Simulation summary

Q: What does DFT (PBEsol) give for Hg4Se3Te (P3m1, No. 156) (keeping the Cd4Se3Te lattice)?
A: The shear modulus (Hill average) is 12.34 GPa, the Young's modulus (Hill average) is 34.39 GPa, the elastic constant C11 is 70.90 GPa, the elastic constant C12 is 49.00 GPa, the elastic constant C13 is 39.85 GPa and the elastic constant C33 is 83.04 GPa.

When NiSi (Pnma) is measured, the volume is 12.10 Å³/atom (diffraction).
Task: estimate the DFT-LDA result for NiSi (Fm-3m, No. 225).
Answer: volume 12.5 Å³ per atom

Task: estimate the revPBE result for Nb3Mo3Al2 (R32, No. 155).
Answer: volume 16.5 Å³ per atom

Q: What does DFT (PBE) give for TaNb3P4 (P1, No. 1) (P1 configuration, 44% heteroatomic pairs)?
A: The formation energy is -1.02 eV per atom.

Task: estimate the DFT (PBE) result for FeNiB (Fmmm, No. 69).
Answer: density of states within about 0.2 eV of the Fermi level 0.829 states/eV per atom, spin polarisation near the Fermi level -6.56 % and largest spin moment on one atom 1.603 μB

Task: estimate the optB88-vdW result for Ba2ZrTiO6 (P4/mmm, No. 123) (+1.2% [100]/[001] shear strain) (remark: doubtful).
Answer: mean electron effective mass 0.71 electron masses

Q: What does rVV10 give for WMoTe4 (Pmmn, No. 59) (under uniaxial strain of -0.75% in the [001] direction)?
A: The longest distance from Mo to its first shell of neighbours is 2.765 Å and the mean transverse strain is 0.156 %.

In the lab, unstrained BN (hexagonal, P63/mmc) shows a band gap of 6.4 eV (approximate).
Task: estimate the DFT-LDA result for h-BN (P6_3/mmc, No. 194) ((0001) biaxial strain, ε = +1%).
Answer: theoretical band gap 3.27 eV